Formula  Symmetry  experiment  Theory  Cell volume per atom [A^3/atom]
Cu2CdI4  I-42m  -  r2SCAN+rVV10  32.0
Li3Yb3Sb2As  P-62m  -  r2SCAN  23.1
CaCoSi2O6  C2/c  volume = 11.09 Å³/atom (diffraction)  r2SCAN+U+rVV10  11.0
Ge2SiO6  C2/m  -  r2SCAN+rVV10  10.2
NaTiNSe  Pmmn  -  r2SCAN  16.3
KIOF4  P4/n  -  r2SCAN  16.6
Li2SiTeO6  P-31c  -  r2SCAN+rVV10  9.7
Ac2O(CN2)2  C2/c  -  PBE  15.5